First-principles data

crystal	symmetry	system	functional	remark	result	expt.
Ti2PtNiSi2	Pmn21	neutral Pt-on-Ti antisite (11-fold site), 24-atom cell, from the pure elements	r2SCAN	-	defect formation energy 1.72 eV	-
Hf<sub>4</sub>CN<sub>2</sub>(100) surface	I4/mmm	6.7 Å slab	LDA	-	density of states within about 0.2 eV of the Fermi level 0.465 states/eV per atom	-
Zr<sub>3</sub>W<sub>2</sub>Si<sub>3</sub>	P6<sub>3</sub>/mcm	neutral vacancy on the Si sublattice, supercell of 32 atoms	revPBE	-	density of states within about 0.4 eV of the Fermi level 0.533 states/eV per atom	-
Li<sub>2</sub>TaNbO<sub>6</sub>	R3	-	HSE06@PBE	-	calculated band gap 5.46 eV	-
Ca<sub>2</sub>CuO<sub>3</sub>(001) surface	Immm	6.0 Å slab	r2SCAN+D3(BJ)	-	work function 2.62 eV	-
Janus PtSSe	P3m1	neutral S vacancy, 27-atom cell	r2SCAN	doubtful	density of states within about 0.4 eV of the Fermi level 0.252 states/eV per atom	-
tetragonal MgF<sub>2</sub>	-	neutral vacancy on the Mg sublattice, (001)-oriented, in-plane biaxial strain of -2.4%, supercell size 24 atoms	PBE+D3	-	net spin moment of the cell 2 μB; largest spin moment on one atom 0.426 μB	-
CdI2-type HfSe<sub>2</sub>	-	-	PBE+D3(BJ)	-	shear modulus (Hill average) 26.83 GPa; Young's modulus (Hill average) 64.52 GPa; elastic constant C11 119.1 GPa; elastic constant C12 22.87 GPa; elastic constant C13 8.59 GPa; elastic constant C33 45.65 GPa	-
Re2Cr	P-3m1	(0001) surface, 13.1 Å film	MACE-MPA-0 (machine-learned potential)	-	surface energy 2.26 J/m2	-
LiCuCl<sub>2</sub>(11-20) surface	P3m1	5.8 Å slab	PBE+D3	-	electron affinity 2.87 eV	-
face-centered cubic Rh(311) surface	-	11.4 Å slab	PBE	doubtful: it includes the strain energy of another functional's geometry	surface energy 2.41 J/m2	-
WMoS<sub>2</sub>Te<sub>2</sub>	Cm	nanosheet, 2-layer slab	rev-vdW-DF2	-	electron affinity 4.04 eV	-
NiAl	-	(110)-oriented film, thickness ~10 Å, Fe replacing the outermost Al atoms	WC	-	density of states within about 0.2 eV of the Fermi level 0.762 states/eV per atom; spin polarisation near the Fermi level -44.03 %; largest spin moment on one atom 2.974 μB	-
η-AuSn<sub>4</sub>(001) surface	Ccce	9.8 Å slab	PBEsol	-	surface energy 0.59 J/m2	-
ordered Sn<sub>0.25</sub>Ge<sub>0.75</sub>C	Pm	-	PBE	-	calculated gap between filled and empty levels 0.020 eV	-
ordered Hf<sub>0.75</sub>Zr<sub>0.25</sub>O<sub>2</sub>	Pmm2	neutral vacancy on the Hf sublattice (site 1 of 2), supercell of 24 atoms	PBE	-	mean outward shift of the defect site's first shell of neighbours 0.196 Å; largest shift of a host atom 0.358 Å	-
WC-type NbN	P-6m2	(11-20) surface, 7.3 Å film	PBEsol	-	mean distance to the nearest neighbour 2.132 Å; distance between the film's outermost nuclei 5.684 Å; shortest distance between two atoms 2.043 Å	-
SnO<sub>2</sub>(110) surface	I-42d	8.3 Å slab	HSE06@PBE	-	calculated band gap 3.12 eV	bulk SnO2 (P42/mnm): band gap 3.5 eV (approximate)
HfMoN2	P-6m2	(11-20) surface, 5.9 Å film	r2SCAN	-	work function 3.88 eV	-
TiGeO<sub>4</sub>(001) surface	P2<sub>1</sub>/c	7.4 Å slab	TPSS	-	electron affinity 4.57 eV	-
LaNbO4	I41/a	neutral O vacancy, 24-atom cell	PBEsol	-	calculated widest gap near the Fermi level 2.788 eV; calculated gap between filled and empty levels 1.093 eV	undoped LaNbO4 (monoclinic fergusonite, C2/c): band gap 4.35 eV (powder, UV-vis diffuse reflectance)
ZrSiO<sub>4</sub>	P2	-	HSE06	-	calculated band gap 6.30 eV	ZrSiO4 (body-centred tetragonal, I41/amd): band gap 6.5 eV (approximate experimental value)
ThSb<sub>2</sub>	P4/nmm	-	PBEsol	-	calculated band gap 0.00 eV	-
Y<sub>3</sub>LuO<sub>6</sub>	Cm	-	r2SCAN	-	mean electronic relative permittivity 4.139; long-wavelength refractive index (mean over directions) 2.034	-
Hf<sub>2</sub>ZrS<sub>6</sub>	R-3	nanosheet, 2-layer slab	HSE06@PBE	-	calculated band gap 2.04 eV	-
CdZnSe2	P3m1	(11-20) surface, 8.2 Å film	PBEsol	-	ionization energy 5.83 eV	-
WNi	P4/mmm	-	PBEsol	-	density of states within about 0.2 eV of the Fermi level 0.916 states/eV per atom	-
Ag<sub>3</sub>Zn<sub>2</sub>	R-3m	-	PBE	-	density of states within about 0.4 eV of the Fermi level 0.285 states/eV per atom	-
In<sub>4</sub>AlAsSb<sub>4</sub>	Cm	Cd on the In site (site 1 of 4), 1 in every 12 substituted	PET-OMAD-S (machine-learned potential)	-	substitution energy 0.49 eV	-
CrB	Cmcm	-	PBE	-	density of states within about 0.2 eV of the Fermi level 0.689 states/eV per atom; mean Fermi velocity 3.308 10⁵ m/s	-
HfGeO<sub>4</sub>	Cmmm	biaxially strained by -0.8% in the ordered crystal's own (010) plane	LDA	-	calculated widest gap near the Fermi level 1.687 eV; calculated gap between filled and empty levels 1.687 eV	-
Ti<sub>2</sub>NbTa<sub>2</sub>C<sub>5</sub>	R3m	P on the C site (site 3 of 5), 5% P-doped	LDA	-	density of states within about 0.4 eV of the Fermi level 0.316 states/eV per atom	-